Calculations on the (001) surface of cotunnite-type MnF2 (Pnma) (13.7 Å film) with PBEsol (remark: not the ground state) yield a maximum local spin moment of 4.312 μB.

Calculations on a (110) slab of zinc blende LiCl (7.7 Å film) with HSE06 yield a calculated smallest direct gap of 7.178 eV. As measured, bulk LiCl (Fm-3m) has an optical gap of 8.6 eV (lowest absorption peak).

With r2SCAN, we obtain for a W_{V} center in tetragonal K3VO8 (I-42m) (1 in 4) a M_tot per cell of 1 μB and a maximum local spin moment of 0.495 μB.

With r2SCAN, we obtain for a Sc_{Nb} center (next to 4 Nb and 4 Ti) in tetragonal TiNb3 (P4/mmm) (4.17% Sc) an electronic density of states near the Fermi level (within about 0.4 eV) of 1.455 states/eV per atom.

With PBEsol, we obtain for a (10-10) slab of hexagonal Ba2Al (P-62m) (15.2 Å film) an electronic density of states near the Fermi level (within about 0.2 eV) of 1.150 states/eV per atom.

With HSE06, we obtain for a Pd_{Ni} center in tetragonal LaNiN (P42/mmc) (12.5% Pd) an electronic density of states near the Fermi level (within about 0.4 eV) of 0.171 states/eV per atom.

Calculations on monoclinic Pd3NiSi4 (Pm) with r2SCAN+rVV10 yield an electronic density of states near the Fermi level (within about 0.4 eV) of 0.281 states/eV per atom.

Calculations on the (10-10) surface of Ti2Pt3Cu3 (R32) (8.1 Å film) with r2SCAN+rVV10 yield a calculated energy band gap of 0.0 eV.

With PBEsol+DMFT, we obtain for a Ni_{Fe} center in tetragonal FeAuZn (P4/nmm) (1 in 8) a long-time d-shell moment in the paramagnet (maximum over sites) of 1.917 μB and a maximum equal-time d-shell moment of 2.378 μB.

Calculations on a Li_{Nb} center in cubic NbO (Pm-3m) (16.7% Li) with r2SCAN yield an electronic density of states near the Fermi level (within about 0.4 eV) of 0.379 states/eV per atom.

With HISS, we obtain for a (010) slab of monoclinic Ga2SeTe2 (Cc) (14.0 Å film) a calculated energy band gap of 1.7 eV. In experiments on bulk Ga2SeTe2 (defect zincblende with ordered vacancy planes, F-43m), the band gap is 1.22 eV (optical transmission and reflectance).

Calculations on a Zr_{Ba} center in rhombohedral Ba2LaTaO6 (R-3) (1 in 8) with r2SCAN yield a lattice parameter a of 6.146 angstrom, a lattice parameter c of 14.56 angstrom, a ⟨dNN⟩ (dopant site, 3-fold coordination) of 2.189 angstrom and a relative variation of the volume per atom of -1.950 %.

With r2SCAN+SOC, we obtain for a (100) slab of orthorhombic PdAu (Pmma) (7.0 Å film) a work function φ of 5.4 eV.

With MACE-MPA-0 (machine-learned potential), we obtain for NiAu8 (I4/mmm) a lowest q = 0 optical phonon frequency ν_opt (minus sign if imaginary) of 54.35 cm⁻¹.

With PBEsol, we obtain for a C_{N} center in orthorhombic Na5MoNO4 (Cmcm) (1 in 4) a ΔE_sub of 4.0 eV.

Calculations on a Sn_{Co} center in hcp Co (1 in 36) with PBEsol yield an electronic density of states near the Fermi level (within about 0.4 eV) of 0.986 states/eV per atom, a spin polarization ratio near the Fermi energy of -45.54 % and a maximum local spin moment of 1.667 μB.

With HSE06, we obtain for a (100) slab of monoclinic Sr2In2O5 (C2/m) (9.6 Å film) a valence band maximum below the vacuum level of 4.7 eV.

Calculations on a Bi_{Sn} center in a sheet of SnTeS4 (1 in 12) with PBEsol (remark: doubtful) yield a M_tot per cell of 0.957 μB.

Calculations on a (100) slab of orthorhombic BiPO4 (Cmcm) (10.5 Å film) with r2SCAN+D3(BJ)-ATM yield a valence band maximum below the vacuum level of 7.6 eV.

With TM, we obtain for a neutral B vacancy in BaRu2BP (I4mm) (25-atom cell, from the pure elements) (remark: doubtful: it includes the strain energy of another functional's geometry) a defect formation enthalpy ΔHf of 3.1 eV.

With HSE06+D3(BJ), we obtain for a freestanding sheet of monoclinic HfSSe (C2/m) (5 layers) an electron affinity (EA) of 5.0 eV.

With r2SCANh, we obtain for monoclinic MgCd5Zn6S9Se3 (Cm) (close pair) a calculated largest gap near EF of 1.715 eV and a calculated E_LUMO − E_HOMO of 1.715 eV.

Calculations on a neutral Vac_{Al} center (6-fold site) in monoclinic Al2S3 (C2/m) (60-atom cell) with PBEsol (remark: doubtful: the moment doesn't fit the electron count, so bands are partly filled on this k-mesh) yield a calculated largest gap near EF of 1.496 eV and a calculated E_LUMO − E_HOMO of 0.000 eV. As measured, undoped Al2S3 (P61) has a band gap of 4.1 eV.

Calculations on the (001) surface of CaLa2Zn (Immm) (12.3 Å film) with r2SCAN yield a surface energy of 1.0 J/m^2.

With MACE-MPA-0 (machine-learned potential), we obtain for a (100) slab of orthorhombic Cu2GeS3 (Imm2) (9.4 Å film) a surface energy of 0.4 J/m^2.

With PBEsol, we obtain for Zr substituting for Hf in HfPdCuGa (F-43m) (1 in 8) an electronic density of states near the Fermi level (within about 0.4 eV) of 0.378 states/eV per atom.

With SevenNet-0 (machine-learned potential), we obtain for a neutral Vac_{La} center (14-fold site) in orthorhombic La3Pt2Pd2Ge4 (Immm) (33-atom cell, from the pure elements) a defect formation enthalpy ΔHf of 3.6 eV.

Calculations on S substituting for As in K2Ca2PAs (P4mm) (1 in 4) with PBEsol yield a calculated largest gap near EF of 1.293 eV and a calculated E_LUMO − E_HOMO of 0.000 eV.

Calculations on monoclinic Zn2Pt16Si9 (Cm) (middle pair) with HSE06 yield an electronic density of states near the Fermi level (within about 0.4 eV) of 0.186 states/eV per atom.

With r2SCAN, we obtain for a (010) slab of orthorhombic Zr3TiVN5 (Imm2) (4.4 Å film) (remark: not the ground state) a net magnetic moment μ of 0.2 Bohr magnetons per atom.

Calculations on a Se_{Sb} center (site 1 of 4) in monoclinic Al6NAsSb4 (C2) (1 in 16) with PBEsol yield a ΔE_sub of -1.4 eV.

With optPBE-vdW, we obtain for a (110) slab of cubic TaMn (Pm-3m) (6.4 Å film) an electronic density of states near the Fermi level (within about 0.2 eV) of 1.025 states/eV per atom, a spin polarization ratio near the Fermi energy of -37.25 % and a maximum local spin moment of 1.403 μB.